We ran G0W0@r²SCAN on monoclinic Li2WO3(TeO3) in No. 14 (based on the r2SCAN crystal structure) and found that its computed band gap is 5.85 eV.
When Fe4O5 in Cmcm is calculated with r²SCAN+D3, the lattice constant a is 2.830 Å, the lattice constant b is 9.837 Å and the lattice constant c is 12.533 Å. In the lab, it shows a = 2.893, b = 9.807, c = 12.583 Å (X-ray powder diffraction, on the paper's own axes).